DFT results

Formula, Symmetry, Case, Method, Remark, Result, expt.
rock-salt scandium nitride, Fm-3m, -, WC, -, polycrystalline Poisson's ratio ν (Hill average) 0.188; longitudinal acoustic velocity (polycrystalline average) 10.00 km/s; polycrystalline shear wave velocity 6.203 km/s; Debye temperature (elastic) 909.6 K, Debye temperature 721 K
MnPSe3, C2/m, on the lattice of MnPS3, rev-vdW-DF2, -, net magnetization 0.00 μB per atom, -
ordered AlP₀.₅As₀.₅, R3m, -, DFT (LDA), -, polycrystalline shear wave velocity 3.824 km/s; Debye temperature (elastic) 457.8 K, -
MoPt2-type VNi₂, -, -1% uniaxial strain along [100], PET-OMAD-S (machine-learned potential), -, volume 10.9 Å³/atom, unstrained VNi2 (Immm): volume 11.57 Å³/atom (diffraction)
BiScO3, P4mm, on the lattice of BiFeO3, DFT-PBE, -, calculated bandgap energy 1.40 eV, -
hexagonal close-packed magnesium, -, -, DFT-PBE, -, mean density of states in a window of roughly ±0.2 eV centred on E_F 0.403 states/eV per atom; average v_F 9.828 10⁵ m/s, -
ordered In₀.₂₅Ga₀.₇₅Se₀.₅S₀.₅, P3m1, -, PBE+D3(BJ), -, average electron effective mass 0.14 m_e, -
rutile tin dioxide, -, -, DFT-PBE, -, lowest q = 0 optical phonon frequency ν_opt (minus sign if imaginary) 110.4 cm-1, -
CuGaBr₄, C2/m, -, DFT (LDA), doubtful: the gap is so narrow that the bands may be inverted, average electron effective mass 0.40 m_e, -
T1-phase sodium niobate, -, "-4.5% biaxial strain in the (001) plane, other dimensions held", DFT-PBE, -, calculated minimum direct band gap 1.818 eV, "unstrained NaNbO3 (Pbcm): smallest direct gap 4.45 eV (295 K, spectroscopic ellipsometry)"
TiV₂NbO₈, Pm, +3% uniaxial strain along [001], DFT-PBEsol, -, net magnetization 0.22 μB per atom, -
K₅AgSe₃, P-62m, -, DFT (LDA), doubtful, hole conductivity effective mass (directional harmonic mean) 4.149 m_e, -
Sr4Sb2O, I4/mmm, on the lattice of Ba4Sb2O, DFT-PBE, without LO-TO splitting, highest Γ-point phonon frequency 202 cm-1, -
B₅AlSb₆, P3m1, -, DFT-PBEsol, -, lowest q = 0 optical phonon frequency ν_opt (minus sign if imaginary) 37.11 cm-1, -
NaSbSeTe, -, "sheet, -1.2% uniaxial strain along a shortest lattice vector", HSEsol, -, calculated minimum direct band gap 0.450 eV, -
ordered Cd₀.₅Hg₀.₅Se₀.₅Te₀.₅, P3m1, -, Stillinger-Weber (force field), -, bulk modulus K 47 GPa, -